Cs2CaCd2Se4 (C2/m, No. 12), (010) biaxial strain, ε = -2% / r2SCAN / a-axis lattice constant: 16.23 Å / length of lattice vector b: 4.443 Å / lattice constant c: 8.287 Å / density: 4.946 g/cc / average nearest-neighbor distance: 2.889 Å / shortest Cd–neighbor distance in the first coordination shell: 2.572 Å
3R-silver aluminate, (10-10) biaxial strain, ε = -0.75% / r2SCAN / a-axis lattice constant: 2.882 Å / lattice constant c: 18.24 Å / density: 6.370 g/cc / average nearest-neighbor distance: 1.953 Å / shortest Ag–neighbor distance in the first coordination shell: 2.093 Å / d_max from Ag to its first coordination shell: 2.093 Å; vs experiment: unstrained AgAlO2 (3-layer polytype, R-3m): a = 2.887, c = 18.316 Å (powder XRD)
Y2ScInN4 (Cmmm, No. 65), external pressure of 5 GPa / r2SCAN / a-axis lattice constant: 6.642 Å / length of lattice vector b: 9.441 Å / lattice constant c: 3.344 Å / density: 6.234 g/cc / average nearest-neighbor distance: 2.317 Å / shortest Y–neighbor distance in the first coordination shell: 2.359 Å
Sc3NiCu2 (Cmmm, No. 65), (001) biaxial strain, ε = +1.5% / r2SCAN / a-axis lattice constant: 4.610 Å / length of lattice vector b: 13.78 Å / lattice constant c: 3.160 Å / density: 5.307 g/cc / average nearest-neighbor distance: 2.763 Å / shortest Cu–neighbor distance in the first coordination shell: 2.790 Å
PtPd2 (Cmcm, No. 63), -3% [001] uniaxial strain / r2SCAN / a-axis lattice constant: 3.993 Å / length of lattice vector b: 11.94 Å / lattice constant c: 3.771 Å / density: 15.07 g/cc / average nearest-neighbor distance: 2.732 Å / shortest Pt–neighbor distance in the first coordination shell: 2.719 Å
Ga5P3Se3 (Pmm2, No. 25) / r2SCAN / a-axis lattice constant: 3.859 Å / length of lattice vector b: 11.58 Å / lattice constant c: 5.510 Å / density: 4.575 g/cc / average nearest-neighbor distance: 2.368 Å
ordered Ge0.5Si0.5C (P-6m2, No. 187) / r²SCAN+D3(BJ) / a-axis lattice constant: 3.147 Å / lattice constant c: 6.990 Å / density: 3.456 g/cc / average nearest-neighbor distance: 1.817 Å / shortest C–neighbor distance in the first coordination shell: 1.817 Å / d_max from C to its first coordination shell: 1.817 Å
CuAgHgSnSe4 (I-4) / r2SCAN / a-axis lattice constant: 6.009 Å / lattice constant c: 11.67 Å / density: 6.356 g/cc / average nearest-neighbor distance: 2.492 Å
SrNbNO2 (P4mm, No. 99) / HSE06 / a-axis lattice constant: 3.912 Å / lattice constant c: 4.581 Å / density: 5.366 g/cc / average nearest-neighbor distance: 2.040 Å
Ga4CO4 (I-4, No. 82) / r2SCAN / a-axis lattice constant: 7.071 Å / lattice constant c: 4.647 Å / density: 5.073 g/cc / average nearest-neighbor distance: 1.884 Å
CrCo4 (I4/m, No. 87) / r2SCAN (remark: doubtful) / a-axis lattice constant: 5.632 Å / lattice constant c: 3.521 Å / density: 8.557 g/cc / average nearest-neighbor distance: 2.485 Å / mean Co–neighbor distance (12 nearest neighbors): 2.507 Å
MgZn2S3 (P3m1), +0.5% biaxial strain in the (0001) plane / r2SCAN / a-axis lattice constant: 3.887 Å / lattice constant c: 9.472 Å / density: 3.366 g/cc / average nearest-neighbor distance: 2.352 Å / shortest Mg–neighbor distance in the first coordination shell: 2.405 Å / d_max from Mg to its first coordination shell: 2.450 Å
SrMg2P2 (P-3m1, No. 164) / r2SCAN / a-axis lattice constant: 4.294 Å / lattice constant c: 7.255 Å / density: 2.841 g/cc / average nearest-neighbor distance: 2.704 Å
PbZn3Se2Te2 (Amm2) / r2SCAN / a-axis lattice constant: 4.199 Å / length of lattice vector b: 9.626 Å / lattice constant c: 11.15 Å / density: 6.014 g/cc / average nearest-neighbor distance: 2.571 Å
Y2In2AlN5 (R-3m, No. 166) / HSE06 / a-axis lattice constant: 3.299 Å / lattice constant c: 39.51 Å / density: 6.747 g/cc / average nearest-neighbor distance: 2.296 Å
Ga2Se2Te (I41md, No. 109), (110) biaxial strain, ε = -3% / HSE06 / a-axis lattice constant: 7.333 Å / lattice constant c: 10.57 Å / density: 4.971 g/cc / average nearest-neighbor distance: 2.442 Å / shortest Se–neighbor distance in the first coordination shell: 2.411 Å / d_max from Se to its first coordination shell: 2.475 Å; vs experiment: unstrained Ga2Se2Te (I41md): a = 7.261, c = 10.72 Å (diffraction)
CsBiN (C2/m, No. 12), (010) biaxial strain, ε = +2% / r2SCAN / a-axis lattice constant: 9.657 Å / length of lattice vector b: 5.407 Å / lattice constant c: 9.337 Å / density: 5.069 g/cc / average nearest-neighbor distance: 2.556 Å / shortest Cs–neighbor distance in the first coordination shell: 3.375 Å
VMo3Cu4Al4 (I4mm, No. 107), external pressure of 4 GPa / r2SCAN / a-axis lattice constant: 4.397 Å / lattice constant c: 16.82 Å / density: 7.159 g/cc / average nearest-neighbor distance: 2.533 Å / shortest V–neighbor distance in the first coordination shell: 2.524 Å / d_max from V to its first coordination shell: 3.110 Å
Pb2SnS2Te (P-3m1, No. 164) / HSE06 / a-axis lattice constant: 4.308 Å / lattice constant c: 10.56 Å / density: 7.092 g/cc / average nearest-neighbor distance: 3.008 Å / shortest Te–neighbor distance in the first coordination shell: 3.208 Å / d_max from Te to its first coordination shell: 3.208 Å
ZnCdGa4O8 (C2/m, No. 12) / HSE06 / a-axis lattice constant: 10.26 Å / length of lattice vector b: 6.047 Å / lattice constant c: 5.906 Å / density: 6.407 g/cc / average nearest-neighbor distance: 1.930 Å / cell angle beta (conventional cell): 124.2 deg
IGZO (R3m, No. 160), external pressure of 2.5 GPa / r2SCAN / a-axis lattice constant: 3.296 Å / lattice constant c: 25.64 Å / density: 6.482 g/cc / average nearest-neighbor distance: 1.972 Å / shortest O–neighbor distance in the first coordination shell: 1.903 Å / d_max from O to its first coordination shell: 2.183 Å; vs experiment: InGaZnO4 (amorphous): density 5.9 g/cm³ (film, X-ray reflectivity)
PdSe2F (C2221, No. 20), +1% [100] uniaxial strain / r2SCAN / a-axis lattice constant: 6.623 Å / length of lattice vector b: 7.822 Å / lattice constant c: 5.911 Å / density: 6.147 g/cc / average nearest-neighbor distance: 2.228 Å / shortest Se–neighbor distance in the first coordination shell: 2.264 Å
Ga2AlP3 (I-4m2), at 6 GPa / r2SCAN / a-axis lattice constant: 3.785 Å / lattice constant c: 16.04 Å / density: 3.750 g/cc / average nearest-neighbor distance: 2.316 Å / shortest Al–neighbor distance in the first coordination shell: 2.317 Å / d_max from Al to its first coordination shell: 2.317 Å
4H-tin disulfide, -3.6% [11-20] uniaxial strain / r²SCAN+D3(BJ) / a-axis lattice constant: 3.649 Å / lattice constant c: 12.01 Å / density: 4.487 g/cc / average nearest-neighbor distance: 2.539 Å / shortest S–neighbor distance in the first coordination shell: 2.539 Å / d_max from S to its first coordination shell: 2.588 Å; vs experiment: unstrained SnS2 (berndtite-4H, P63mc): a = 3.65, c = 11.8 Å; unstrained SnS2 (hexagonal, P-3m1): density 4.51 g/cm³